With PBE0, we obtain for CdZn3Te4 in R3m (+1.5% uniaxial strain along [11-20]) a computed lowest direct bandgap of 2.513 eV.
With r2SCAN+D3(BJ), we obtain for 1T-SnSe2 in P-3m1 (+1.12% shear strain between [11-20] and [0001]) a computed lowest direct bandgap of 1.474 eV. Measurements on unstrained SnSe2 (CdI2 type, P-3m1) find a smallest direct gap of 1.62 eV (single crystal, 300 K, forbidden direct transitions, optical absorption edge).
With PBEsol+D3, we obtain for NaAgO2 in C2/m a computed lowest direct bandgap of 0.901 eV.
Calculations on FrNaHgS2 in I-4m2 with TASK yield a computed lowest direct bandgap of 1.747 eV.
Calculations on N2H8AtCl in F-43m (at 6 GPa) with HSE06 yield a computed lowest direct bandgap of 5.450 eV.
Calculations on Ga4P2AsSb in Pmm2 with AM05 yield a computed lowest direct bandgap of 0.418 eV.
Calculations on AgHS in Aem2 (+1.5% biaxial strain in the (100) plane) with HSE06+D3 yield a computed lowest direct bandgap of 3.647 eV, an E_strained − E_unstrained of 0.038 meV atom⁻¹ and a mean in-plane normal stress in the tension-positive convention of 0.234 GPa.
Calculations on C2HgN2Se2 in P21/c with HSE06+D3 yield a computed lowest direct bandgap of 3.411 eV.
With WC, we obtain for Sr2Ca2SbBiO in I4mm (-1% uniaxial strain along [001]) a computed lowest direct bandgap of 0.869 eV.
Calculations on Cs2Bi2O5 in P1 (-0.75% uniaxial strain along [100]) with evGW0@r2SCAN yield a computed lowest direct bandgap of 3.262 eV.
With optB88-vdW, we obtain for PbTiO3 in Imma (on the lattice of PbHfO3) a computed lowest direct bandgap of 1.692 eV.
Calculations on InGa5Se5S in Cm (at 3 GPa) with r2SCAN+D4 yield a computed lowest direct bandgap of 1.431 eV.
Calculations on post-perovskite CaSnO3 with QSGW yield a computed lowest direct bandgap of 5.678 eV.
With HSE06, we obtain for Ga2Al2BP5 in R3m (+1.5% biaxial strain in the (10-10) plane) a computed lowest direct bandgap of 1.538 eV.
With r2SCAN, we obtain for CsRhSe2 in R-3m a computed lowest direct bandgap of 1.229 eV.
With TASK, we obtain for LiVO2 in P63/mmc a computed lowest direct bandgap of 1.399 eV.
With r2SCANh, we obtain for HgB2C8P8 in P-3m1 a computed lowest direct bandgap of 1.306 eV.
With B3LYP, we obtain for BeHgCd2S4 in R3m (on the lattice of BeHgZn2S4) a computed lowest direct bandgap of 2.320 eV.
Calculations on KMgBi in P4/nmm (at 4 GPa) with QSGW yield a computed lowest direct bandgap of 1.803 eV. In the lab, KMgBi (P4/nmm) at ambient pressure shows a band gap of 0.02 eV (single crystal, 5.2 K, scanning tunnelling spectroscopy).
Calculations on MgCdIn4O8 in F-43m with LDA yield a computed lowest direct bandgap of 1.432 eV.
With PBEsol0, we obtain for NaCuHgSiSSe3 in P1 a computed lowest direct bandgap of 2.175 eV.
Calculations on MgSnP2O8 in C2/m (-1.5% biaxial strain in the (100) plane, other dimensions held) with DD-RSH-CAM yield a computed lowest direct bandgap of 7.590 eV.
Calculations on Ba4CaTe5 in I4/mmm (+1.6% biaxial strain in the (110) plane) with HSE06 yield a computed lowest direct bandgap of 2.305 eV, an E_strained − E_unstrained of 5.010 meV atom⁻¹ and a mean in-plane normal stress in the tension-positive convention of 1.151 GPa.
Calculations on CaAgSeBr in R-3m with r2SCAN+D3(BJ) yield a computed lowest direct bandgap of 2.115 eV.